## rhombohedral KNCO in R3m
AFQMC results
crystal binding energy relative to isolated atoms: 5.031 eV/atom

## monoclinic PbHg2S3 in Cc, cell parameters taken from CdHg2S3
HSE results
calculated bandgap: 2.08 eV

## TaNb in Pmm2
MS1 results
E_f: 0.00 eV/atom

## rhombohedral Cd2BiSbO6 in R-3
HSE results
calculated bandgap: 3.33 eV

## PbHfS3 in R-3c
r²SCAN results
energy per atom referenced to the Pm-3m structure: -153.9 meV atom⁻¹

## wurtzite cadmium oxide, +1% uniaxial deformation along [11-20]
GGA-PBEsol results
a-axis length: 3.632 Å
c-axis lattice parameter: 5.639 Å
volumetric mass density: 6.572 g/cm³
mean nearest-neighbour (NN) spacing: 2.189 Å
shortest O–neighbor distance in the first coordination shell: 2.189 Å
maximum first-shell O–neighbour separation r_max: 2.217 Å
experimental value: unstrained CdO (cubic, Fm-3m): density 8150 kg/m³ (298 K)

## orthorhombic ordered Mg0.5Cd0.5Se in Amm2, ε_biax = +1% in the (100) plane
SCAN results
calculated minimum vertical band gap: 1.771 eV

## CsCl-type calcium oxide
mTASK results
electron effective mass m*: 0.59 mₑ
experimental value: CaO (phase not stated): electron mass 0.5 m_e (700 K, Hall mobility)

## tetragonal MnCu4ZnAlGa in P4/mmm
LDA results
mean density of states in a window of roughly ±0.2 eV centred on EF: 0.372 states/eV per atom
spin polarisation in the vicinity of the Fermi level: -10.70 %
highest spin magnetic moment among all atomic sites: 2.934 μ_B

## WO3 in P4/nmm, +2.25% shear strain between [001] and [100]
HSE results
remark: doubtful: two programs disagree under PBEsol
mean nearest-neighbour (NN) spacing: 1.816 Å
shortest W–neighbor distance in the first coordination shell: 1.740 Å
maximum first-shell W–neighbour separation r_max: 2.215 Å

## TiNi3Au2 in Cmmm
HSE results
E_f: -0.19 eV/atom

## monoclinic Li6H2ClF3 in Cm
GGA-PBEsol results
remark: without LO-TO splitting
ω_max(Γ): 997 cm-1

## MgCd in P4/mmm
LDA results
calculated bandgap: 0.00 eV

## Nb2Pt2Se5Te3 in P3m1
LDA results
mean density of states in a window of roughly ±0.4 eV centred on EF: 0.510 states/eV per atom

## orthorhombic Ba2InP2 in Cmc21, under biaxial strain of +1.5% in the (001) plane, other dimensions fixed
MVS results
remark: doubtful
mean density of states in a window of roughly ±0.2 eV centred on EF: 0.285 states/eV per atom

## C20H14N2S6 in P21/c
PET-MAD-S 1.6+D3(BJ) (machine-learned potential) results
volume: 11.5 Å³ per atom
experimental value: volume 12.11 Å³/atom (271 K, diffraction)

## monoclinic ordered GeSe0.5Te0.5 in Cm
SevenNet-0 (machine-learned potential) results
B0: 25 GPa
experimental value: GeSe0.5Te0.5 (alloy, R3m): bulk modulus 43 GPa (synchrotron powder XRD in a diamond anvil cell)

## α2-trititanium aluminide, ε_biax = -1% in the (11-20) plane
N12 results
volume: 16.1 Å³ per atom
experimental value: unstrained Ti3Al (P63/mmc): volume 16.72 Å³/atom (300 K, diffraction)

## tetragonal FePd7 in I4/mmm
PBEsol+SOC results
calculated bandgap: 0.00 eV

## PbSn2Mg2Te5 in I4mm
MACE-MPA-0 (machine-learned potential) results
volume: 31.2 Å³ per atom

## triclinic PbBiAsO5 in P-1
r2SCAN+rVV10 results
orientationally averaged effective hole mass (harmonic average): 1.374 mₑ

## trigonal InGaWO6 in P-31c, -1% uniaxial deformation along [0001]
HSE results
average transverse strain: 0.244 %

## rhombohedral BiSbSeTe2 in R3m
HSE06+D3(BJ) results
calculated bandgap: 0.43 eV

## NiAs-type BaO in P63/mmc, -2% biaxial strain in the (10-10) plane
r2SCAN+D4 results
volume: 19.9 Å³ per atom

## trigonal Ta2SiSeTe in P3m1, +2% uniaxial deformation along [1-100]
HSE06+D3(BJ) results
calculated bandgap: 0.00 eV

## tetragonal Ti4CoCu in P4/mmm, ε_biax = +1% in the (110) plane
LDA (VWN) results
mean density of states in a window of roughly ±0.2 eV centred on EF: 0.713 states/eV per atom
highest spin magnetic moment among all atomic sites: 0.000 μ_B

## A15 V3Pt in Pm-3n, +1% biaxial strain in the (001) plane
r²SCAN results
mean density of states in a window of roughly ±0.2 eV centred on EF: 1.385 states/eV per atom
total energy per atom referenced to zero strain: 3.901 meV atom⁻¹
average in-plane stress (tensile positive): 4.653 GPa

## cubic TiGa7 in Fm-3m, ε_biax = +0.5% in the (001) plane
GGA-PBEsol results
calculated bandgap: 0.00 eV

## tetragonal La2DyAg in I4/mmm
r²SCAN results
E_f: -0.11 eV/atom

## tetragonal HgPbSe2 in P-4m2
r2SCAN50 results
calculated minimum vertical band gap: 3.099 eV

## monoclinic Ag3Rh3Ir6Al4 in Cm
GGA-PBEsol results
volume: 14.4 Å³ per atom

## BaCu2TiS4 in I222
MACE-MPA-0 (machine-learned potential) results
E_f: -1.09 eV/atom